Simulation summary

PBEsol run on Cr4CN3 [Pm-3m], at 7.5 GPa finished: calculated electronic band gap = 0.00 eV
PBE run on BiSb3Se3Te3, 2D sheet (remark: doubtful) finished: electron affinity (EA) = 4.28 eV
EAM (force field) run on Cu2NiCo [P3m1], -1.6% isotropic strain within the (0001) plane finished: strain energy = 6.482 meV/atom, half-trace of the in-plane stress tensor (compression negative) = -5.895 GPa
PBE+D3(BJ) run on ReNbS4 [P-6m2] finished: ρ = 6.340 g cm⁻³, mean NN distance = 2.424 angstrom, unit-cell edge length a = 3.260 angstrom, c = 11.59 angstrom, ⟨dNN⟩ (Nb site, 6-fold coordination) = 2.455 angstrom
PET-OMAD-S (machine-learned potential) run on Ca2YCP [P4/mmm] finished: frequency of the lowest Γ-point optical mode (negative values denote imaginary frequencies) = -59.20 cm⁻¹
r2SCAN run on TiSSe [P21/m] (remark: doubtful: it includes the strain energy of another functional's geometry) finished: formation enthalpy = -1.37 eV/atom
rigid-ion Morse (force field) run on Sc2ZnO4 [Fd-3m] finished: isotropic shear modulus μ (Hill approximation) = 75.79 GPa, VRH Young's modulus = 197.6 GPa, stiffness matrix element C11 = 251.8 GPa, stiffness matrix element C12 = 125.5 GPa, stiffness matrix element C44 = 85.57 GPa, Poisson's ratio (Voigt–Reuss–Hill average) = 0.303
HSE06@PBE run on SnSi2C3 [P63mc] finished: calculated smallest valence-to-conduction band gap at the same k-point = 3.442 eV
rev-vdW-DF2 run on GeScSbSe4, 2D sheet finished: mean NN distance = 2.698 angstrom, vertical distance between the top and bottom atoms = 10.26 angstrom, unit-cell edge length a = 3.926 angstrom, ⟨dNN⟩ (Sc site, 6-fold coordination) = 2.735 angstrom
PBEsol run on AlGaAsSb [P3m1] (remark: without LO-TO splitting) finished: top zone-centre optical mode = 327 cm⁻¹
PBE+D3(BJ) run on Al2ZnSiO6 [P-3m1], at 3 gigapascals finished: orientationally averaged effective hole mass (harmonic average) = 1.368 m_0
PBEsol run on ZrCe3O8 [C2/m] (remark: doubtful) finished: orientationally averaged effective hole mass (harmonic average) = 1.742 m_0
PET-OMat-S (machine-learned potential) run on Zn4MgS5 [R3m], +1.5% isotropic strain within the (0001) plane finished: cell volume per atom = 21.2 Å3/atom
PBE+U run on CrInCa3O6 [R-3c] finished: highest spin moment of any atom = 2.890 μ_B
PBE+D3(BJ) run on bismuth oxyselenide [I4/mmm], -2.4% [001] uniaxial strain (remark: without LO-TO splitting) finished: top zone-centre optical mode = 433 cm⁻¹
optB88-vdW run on TaWTe4 [P-6m2] finished: calculated electronic band gap = 0.00 eV
PW91 run on Zr3HfO8 [P-4m2] finished: cell volume per atom = 14.5 Å3/atom
MACE-MPA-0 (machine-learned potential) run on Zr3HfSi4O4 [I4mm] finished: stiffness matrix element C44 = 93.91 GPa, Poisson's ratio (Voigt–Reuss–Hill average) = 0.276, longitudinal wave speed cL in a polycrystal = 6.971 km s⁻¹, vt (polycrystal) = 3.875 km s⁻¹, Debye temperature from elastic constants = 542.3 K
PET-OMAD-S (machine-learned potential) run on NbTaC [P3m1] (remark: without LO-TO splitting) finished: top zone-centre optical mode = 660 cm⁻¹
PET-OMat-S (machine-learned potential) run on Cu3Li3PAs [P3m1] (remark: without LO-TO splitting) finished: top zone-centre optical mode = 473 cm⁻¹
GW (G0W0 from PBE) run on w-boron nitride [P63mc], +3% isotropic strain within the (0001) plane finished: calculated electronic band gap = 6.93 eV [experimental value: unstrained BN (hexagonal, P63/mmc): band gap = 6.4 eV (approximate)]
revPBE+D3(BJ) run on Sr3BaSi4N8 [Cm], +3% isotropic strain within the (001) plane finished: average electron effective mass = 0.41 m_0
SevenNet-l3i5 (machine-learned potential) run on Au2C3I [R-3m] finished: stiffness matrix element C44 = 35.71 GPa
r2SCAN run on WSSe [P-6m2] finished: average electron effective mass = 0.44 m_0
PBEsol run on Al4SbAs3 [P-43m] finished: frequency of the lowest Γ-point optical mode (negative values denote imaginary frequencies) = 80.29 cm⁻¹
r²SCAN+rVV10 run on GaBNP [P-6m2] finished: calculated electronic band gap = 1.05 eV
PBEsol run on CdLi2SiO4 [C2/m], +1.2% isotropic strain within the (001) plane finished: maximum distance from Si to its first-shell neighbors = 1.901 angstrom, out-of-plane strain ε⊥ for the (001) orientation = -0.632 %
PET-OMat-S+D3(BJ) (machine-learned potential) run on Cs2MnS2 [Ibam], -1% uniaxial strain along [001] finished: strain energy = 0.446 meV/atom, axial stress under uniaxial loading (tensile positive) = -0.444 GPa
PET-MAD-S 1.6 (machine-learned potential) run on CdS [P63/mmc] finished: relative energy vs. the P63mc polymorph = 113.4 meV/atom
HSE06@PBE run on orthorhombic tridymite (SiO2) [C2221], +4.5% uniaxial strain along [010], other dimensions held finished: calculated smallest valence-to-conduction band gap at the same k-point = 7.288 eV [experimental value: unstrained SiO2 (P42/mnm): optical gap = 8.75 eV (single crystal, 290 K, optical absorption threshold)]
PBEsol run on GaBPSb [Pmm2] finished: ρ = 5.206 g cm⁻³, mean NN distance = 2.146 angstrom, unit-cell edge length a = 3.275 angstrom, cell parameter along the b axis = 3.939 angstrom, c = 5.768 angstrom, ⟨dNN⟩ (B site, 4-fold coordination) = 2.138 angstrom
r2SCAN run on VMnNaF6 [P42nm] finished: DOS within ~0.4 eV of EF = 0.360 states/eV per atom, spin polarization near the Fermi level = 100 %, highest spin moment of any atom = 4.602 μ_B